Measurements on TlBr (Pm-3m) find a volume of 31.52 Å³/atom (diffraction). Within PBEsol+SOC, rocksalt thallium bromide in Fm3̄m is found to have a mean atomic volume of 35.0 Å³/atom.
Within AM05, CGaW₂ in P6₃/mmc (1.5 GPa) is found to have a mean atomic volume of 12.9 Å³/atom.